MgLa2SiSe6 [R-3]; vdW-DF-cx (remark: doubtful: it includes the strain energy of another functional's geometry); E_f: -1.33 eV per atom
Ag₃In₂ [P3̄m1]; r²SCAN; volume per atom: 21.1 Å^3/atom
MoSiGe [P3₂12]; HSE; computed energy band gap: 0.52 eV
MnRuZnGa [F4̄3m], spins parallel; LDA; net spin moment: 0.77 μB/atom
Ta2ReS2Se4 [P3m1]; LDA; DOS near E_F (about ±0.2 eV): 0.719 states/eV per atom
URuGa [P6̄2m]; GGA-PBEsol; DOS near E_F (about ±0.2 eV): 1.812 states/eV per atom; spin polarization around the Fermi energy: 50.90 %; maximum site-projected spin moment: 1.282 μ_B
Mg₂Zr₂PdAuIn₂ [P4̄m2]; r²SCAN; unit cell dimension a: 4.836 Å; c-axis lattice parameter: 6.761 Å; calculated density: 8.024 g/cm^3; mean nearest-neighbor separation: 2.942 Å
SbCl₃ [P3̄1m]; LDA; volume per atom: 27.2 Å^3/atom
Zr₂PtS₄Se₂ [Cm]; r2SCAN+D3(BJ); mean Pt-site bond distance (CN = 6): 2.489 Å
CdI2-type SiS₂, +2.25% shear strain between [0001] and [11-20]; r²SCAN (remark: doubtful); effective mass of electrons: 0.39 m0
GaAl₄N₂P₃ [R3m], +0.8% biaxial strain in the (10-10) plane; HSE; computed energy band gap: 0.30 eV
Sr₂Mg₂ZnCu₃Si₄ [Cm]; GGA-PBEsol; E_f: -0.30 eV per atom
AlS₂ [P1̄], on the lattice of GaS2; HSE06+D3; mean nearest-neighbor separation: 2.195 Å; mean Al-site bond distance (CN = 4): 2.280 Å
LiLu₂OsO₆ [P2₁/c]; SevenNet-0 (machine-learned potential); wavenumber of the lowest-lying optical phonon at the Brillouin zone centre (negative if imaginary): 47.97 cm-1
3R-MoSe2 [R3m]; HSE06+D3; effective mass of electrons: 0.54 m0 [experiment: MoSe2 (1H monolayer, P63/mmc): electron mass = 0.8 m_e (monolayer, temperature dependence of Shubnikov-de Haas oscillation amplitude)]
CoSn₂ [I4/mcm], +2% uniaxial strain along [100]; GGA-PBEsol; computed energy band gap: 0.00 eV